Simulation summary

formula, space group, case, theory, remark, result, experiment
trirutile-type MgBi2O6, -, +2% [001] uniaxial strain, r²SCAN, -, min. optical phonon freq. at Γ (imag. as negative) 69.11 1/cm, -
TaW3Mo4, "Pmm2, no. 25", -, PET-OMAD-S (machine-learned potential), -, mean atomic volume 16.0 Å^3/atom, -
KRbAuBr3I, "Pm, no. 6", -, HSE06, -, formation energy per atom -1.15 eV per atom, -
TaW2Mo, C2/m, -, HSE06, -, N(E) within ~0.2 eV of EF 0.290 states/eV per atom; ⟨vF⟩ 8.846 10⁵ m/s, -
BaLi2SiTe3Se, "Cm, no. 8", -, r²SCAN, -, formation energy per atom -1.14 eV per atom, -
AlOCl, Pmmn, -, PBEsol+D3(BJ), -, maximum zone-centre vibrational frequency of the computational cell 815.4 1/cm, -
MgZnAl, "F-43m, no. 216", -, PBEsol, -, mean atomic volume 19.0 Å^3/atom, -
Mg2Pb2SnS5, "R3m, no. 160", -2.4% [0001] uniaxial strain, vdW-DF-C09, -, strain energy 3.015 meV/atom; uniaxial stress (tension positive) -1.692 GPa, -
AlPS4, I-4, -, TASK, -, electron band mass 0.88 m0, -
ZnTe, -, shear strain of +1.5% between the [110] and [001] directions, PBEsol, without LO-TO splitting, highest optical phonon frequency at Γ 184 1/cm, "unstrained ZnTe (zinc blende, F-43m): highest zone-centre phonon 177 cm⁻¹ (single crystal, 300 K, off-resonance Raman)"
Cs2H2FBr3, "Fmm2, no. 42", -, PBEsol, without LO-TO splitting, highest optical phonon frequency at Γ 2837 1/cm, -
LiScNiSi, "F-43m, no. 216", -, Hartree-Fock, -, mean atomic volume 14.2 Å^3/atom, -
ordered Zr0.5Hf0.5Ga3, "P4/mmm, no. 123", -, HSE06, -, formation energy per atom -0.45 eV per atom, -
HfPtGa, "P-6m2, no. 187", -, HSE06, -, B0 161 GPa, -
V2NbSb, "Ama2, no. 40", constrained to the Ti2NbSb lattice, r²SCAN, -, mean nearest-neighbor separation 2.679 Å; avg. NN distance at the V site (14 neighbors) 3.041 Å, -
rhombohedral InSe, -, "biaxial ε∥ = -2%, (0001) plane", rev-vdW-DF2, -, theoretical smallest direct gap 0.505 eV, "unstrained InSe (rhombohedral, R3m): smallest direct gap 1.35 eV"
ordered In0.5Ga1.5S2Te, "P1, no. 1", -, PET-OMat-S (machine-learned potential), -, "Hill-averaged shear modulus GH 16.28 GPa; E_VRH 39.67 GPa; maximum zone-centre vibrational frequency of the computational cell 361.2 1/cm; ΔH_mix relative to Ga2S2Te (Cc) and In2S2Te (Cc) -2.067 meV/atom; ν (Hill average) 0.218; speed of sound (longitudinal, polycrystalline) 3.294 km/s", -
YSi2TaO8, "I-4, no. 82", -, PBEsol, -, θD from elastic constants 627.2 K, -
ordered Mg0.5Zn0.5Se, "R3m, no. 160", -, PBEsol+D3(BJ), -, direction-averaged hole mass mh (harmonic mean) 0.301 m0, -
MoFe3Si2, "P4/mmm, no. 123", -0.8% [001] uniaxial strain, HSE06, without LO-TO splitting, highest optical phonon frequency at Γ 490 1/cm, -
MgPb2SSe2, "P-3m1, no. 164", -, HSE06, doubtful: it includes the strain energy of another functional's geometry, formation energy per atom -0.82 eV per atom, -
CsAlSe3, "Cc, no. 9", -, PET-OMAD-S (machine-learned potential), without LO-TO splitting, highest optical phonon frequency at Γ 392 1/cm, -
W3Mo, Pm-3n, -, HSEsol, -, theoretical bandgap 0.00 eV, -
RhPtAl2, "Pmmm, no. 47", -, r2SCAN+SOC, -, mean atomic volume 13.8 Å^3/atom, -